Calculated properties

Measurements on ScVO4 (I41/amd) find an optical gap of 3.49 eV (77 K, lowest band of the luminescence excitation spectrum). We ran HSE06+D3 on zircon-type ScVO4 [I41/amd] and found that its computed energy band gap is 4.28 eV.
We ran r2SCAN on the (11-20) facet of Sr6CdSn(BO3)6 [R-3, #148] and found that its VBM depth below vacuum is 4.06 eV.
When ScSbTe3 [R3m, #160] is calculated with r2SCAN+rVV10, the density ρ is 5.86 g/cm3, the energy relative to the most stable decomposition products is 15 meV per atom and the energy of cohesion is 3.67 eV atom⁻¹.
When Cu2SiTeSe2 [Imm2, #44] is calculated with r2SCAN, the magnetic moment per atom is 0.00 μB/atom.
We ran r2SCAN+rVV10 on the (20-1) facet of KSc5Se8 [C2/m, #12] and found that its γ_surf is 0.41 J m-2.
When Mn5Co6As [Cmmm, #65] is calculated with r2SCAN, the bulk modulus B is 205 GPa.
We ran Meep, on r2SCAN on Zr3NiH [Cmcm, #63] and found that its wire-grid polarizer extinction ratio at 193 nm is 13.9 dB and its 193 nm transmittance as a wire-grid polarizer is 26 %.
We ran rev-vdW-DF2 on ReOsC [P63mc, #186] and found that its density ρ is 18.69 g/cm3, its energy relative to the most stable decomposition products is 231 meV per atom and its DOS at E_F is 0.41 per eV per atom.
We ran r2SCAN+rVV10 on Ba3Al3P5 [R-3c, #167] and found that its r2SCAN-BTE κ_l ∥ a at 300 K is 1.27 W/m-K, its BTE-calculated b-direction phonon thermal conductivity κ_ph at 300 K in r2SCAN is 1.27 W/m-K, its lattice contribution to the c-axis thermal conductivity at 300 K from Boltzmann transport theory at the r2SCAN level is 1.63 W/m-K, its Λ_50 at 300 K (phonon BTE, r2SCAN) is 74.9 nm, its direction-averaged phonon thermal conductivity of the isotopically pure crystal at 300 K from the Boltzmann transport equation with r2SCAN is 1.39 W/m-K and its four-phonon (4ph) share of scattering among the phonons responsible for heat transport at 300 K from the Peierls–Boltzmann equation in r2SCAN is 5.2 %.
We ran r2SCAN on NiSb2O6 [P42/mnm] and found that its magnetic moment per atom is 0.00 μB/atom.
When Mg5SeS4 [I4/mmm, #139] (temperature: 300, mass of: Se, mass: 32.1) is calculated with Boltzmann equation in PET-MAD, on a structure that the potential relaxed and DFT didn't, with Se's mass set to 32.1, the relative coherence contribution to the lattice thermal conductivity at 300 K (BTE, machine-learned potential, mass of one element modified) is 7.73 %, the MLP-BTE ratio of four-phonon to total scattering for heat-conducting modes at T = 300 K, with the mass of one atomic species altered is 16.7 %, the Λ_50 at 300 K (phonon BTE, MLIP, mass of one element changed) is 28.6 nm, the phonon BTE thermal conductivity in the a direction at 300 K from an ML potential with a modified mass for one atomic species is 9.16 W/m-K, the κ_ph,b (300 K, BTE with an ML potential, modified mass for one atomic species) is 9.16 W/m-K and the phonon thermal conductivity in the c direction at 300 K from the Boltzmann transport equation using a machine-learned interatomic potential, with one element's mass altered is 7.90 W/m-K.
We ran r2SCAN on Ca2RuO4 [P21/c] and found that its modulus of rigidity is 44 GPa and its E is 119 GPa.
As measured, MnAs (P63/mmc) has a density of 6.3 g/cm³. We ran r2SCAN on alpha-MnAs [P63/mmc] and found that its density ρ is 6.21 g/cm3, its energy relative to the most stable decomposition products is -66 meV per atom, its energy of cohesion is 3.49 eV atom⁻¹ and its DOS at E_F is 0.40 per eV per atom.
We ran Boltzmann equation in r2SCAN, with Hf's mass set to 47.9 on cotunnite HfO2 (temperature: 300, mass of: Hf, mass: 47.9) and found that its share of κ_lat due to interband phonon tunnelling at 300 K (r2SCAN, Boltzmann equation, mass substitution on one element) is 9.00 %, its four-phonon contribution to the total scattering rate of heat-carrying phonons at 300 K with one element's mass modified (BTE, r2SCAN) is 10.0 %, its phonon mean free path at 50% cumulative lattice thermal conductivity at 300 K (BTE, r2SCAN, one element's mass changed) is 7.7 nm, its a-axis lattice thermal conductivity κ_lat at 300 K with mass substitution on one element (r2SCAN, phonon BTE) is 8.97 W/m-K, its b-direction κ_ph at 300 K from the Peierls–Boltzmann equation at the r²SCAN level, with one element assigned a different atomic mass is 9.12 W/m-K and its r²SCAN Boltzmann transport lattice thermal conductivity κ_lat along c at 300 K with an artificial mass for one element is 7.27 W/m-K.
We ran r2SCAN on the (041) facet of Ca2Au3Ga2 [Cmcm, #63] and found that its γ_surf is 0.92 J m-2.
When MgFeAl6Si2O12(BO3)2 [Pmc21] is calculated with r2SCAN+U, the modulus of rigidity is 85 GPa and the E is 215 GPa.
In experiments on LaSc3(BO3)4 (monoclinic, C2/c), the density is 3.8 g/cm³ (single crystal, undoped). When β-LaSc3(BO3)4 [R32, #155] is calculated with r2SCAN, the density ρ is 3.80 g/cm3, the energy relative to the most stable decomposition products is -6 meV per atom and the energy of cohesion is 7.01 eV atom⁻¹.
We ran r2SCAN's bands fitted to HSE06's (with spin-orbit coupling) on KCuSe [P63/mmc] and found that its energy gap E_g of the band structure used, at the HSE06+SOC level is 1.40 eV.
We ran r2SCAN on the (010) facet of Hf3CN2 [Immm, #71] and found that its work function is 2.36 eV.
When HfGeO4 [I41/amd, #141] is calculated with G₀W₀@r2SCAN (with r2SCAN's spin-orbit coupling added), the computed spin-orbit-corrected G0W0 minimum direct gap is 6.95 eV and the computed direct QP gap minus fundamental QP gap (G_0W_0, SOC included) is 0.00 eV.
We ran r2SCAN on the (110) facet of LiMg3Pb2 [Ibam, #72] and found that its γ_surf is 0.54 J m-2.
We ran r2SCAN on In2Zr3Te6 [C2/m, #12] and found that its formation energy from the elements is -0.83 eV atom⁻¹.
We ran r2SCAN on Pr12Ni6Zn [Im-3, #204] and found that its volume is 26.8 Å^3/atom.
We ran r2SCAN on the (010) surface of Al4CO4 [Cmc21] and found that its VBM depth below vacuum is 5.47 eV.
We ran Boltzmann equation in the hybrid HSE06, with Cd's mass set to 24.3 on BeCdGe2As4 [I-42m, #121] (temperature: 300, mass of: Cd, mass: 24.3) and found that its wave-like tunneling fraction of κ_L at 300 K from the HSE06 Boltzmann transport equation with one element's atomic mass altered is 0.00 %, its HSE06-BTE ratio of four-phonon to total scattering for heat-conducting modes at T = 300 K, with the mass of one atomic species altered is 9.0 %, its MFP above which phonons carry half of the heat at 300 K (HSE06 Boltzmann transport, mass of one element altered) is 283.2 nm, its κ_L along a at 300 K (HSE06 BTE, one element's mass changed) is 29.18 W/m-K, its κ_L along b at 300 K (BTE, HSE06, one element's mass modified) is 29.18 W/m-K and its c-axis lattice thermal conductivity κ_l at T = 300 K from Boltzmann transport with the HSE06 hybrid functional and a modified mass for one element is 22.66 W/m-K.
When the (311) facet of Ti2Pt [Fd-3m, #227] is calculated with r2SCAN, the γ_surf is 2.27 J m-2.
When the (310) facet of Zr4NiCu [I422, #97] (treated as non-magnetic) is calculated with r2SCAN, the γ_surf is 1.84 J m-2.
When Hf2Zr3N4 [C2/m] is calculated with r2SCAN, the resistivity ρ at 300 K is 43.8 micro-ohm cm.
When Mn2As [P4/nmm, #129] is calculated with r2SCAN, the bulk modulus B is 75 GPa.
When Cu2ZnSnTe2S2 [C2, #5] is calculated with r2SCAN+rVV10, the r2SCAN-BTE κ_l ∥ a at 300 K is 7.02 W/m-K, the BTE-calculated b-direction phonon thermal conductivity κ_ph at 300 K in r2SCAN is 7.32 W/m-K, the lattice contribution to the c-axis thermal conductivity at 300 K from Boltzmann transport theory at the r2SCAN level is 7.18 W/m-K, the Λ_50 at 300 K (phonon BTE, r2SCAN) is 128.3 nm, the direction-averaged phonon thermal conductivity of the isotopically pure crystal at 300 K from the Boltzmann transport equation with r2SCAN is 7.21 W/m-K and the four-phonon (4ph) share of scattering among the phonons responsible for heat transport at 300 K from the Peierls–Boltzmann equation in r2SCAN is 16.1 %.
When NiZnAl4 [I4/mcm, #140] is calculated with r2SCAN, the volume is 15.0 Å^3/atom.
As measured, CdSe (P63mc) has a thermal conductivity of 6.2 W/(m K) (hexagonal, point group 6mm, single crystal, in the basal plane, 293 K) and a thermal conductivity of 6.9 W/(m K) (hexagonal, point group 6mm, single crystal, along c, 293 K). We ran r2SCAN+rVV10 on wurtzite CdSe and found that its r2SCAN-BTE κ_l ∥ a at 300 K is 5.07 W/m-K, its BTE-calculated b-direction phonon thermal conductivity κ_ph at 300 K in r2SCAN is 5.07 W/m-K, its lattice contribution to the c-axis thermal conductivity at 300 K from Boltzmann transport theory at the r2SCAN level is 5.56 W/m-K, its Λ_50 at 300 K (phonon BTE, r2SCAN) is 72.5 nm, its direction-averaged phonon thermal conductivity of the isotopically pure crystal at 300 K from the Boltzmann transport equation with r2SCAN is 5.33 W/m-K and its four-phonon (4ph) share of scattering among the phonons responsible for heat transport at 300 K from the Peierls–Boltzmann equation in r2SCAN is 45.2 %.